When Nb2RuCu in I4/mmm is calculated with r²SCAN, the volume is 15.2 Å³ per atom.

When In3BN4 in P-43m is calculated with LDA, the volume is 12.0 Å³ per atom.

We ran r²SCAN on LaAl2Ga2 in P-3m1 and found that its volume is 22.9 Å³ per atom.

When wurtzite BN (at 7.5 GPa) is calculated with r²SCAN, the volume is 5.8 Å³ per atom. Experiment gives BN (F-43m) at ambient pressure a volume of 5.91 Å³/atom (diffraction).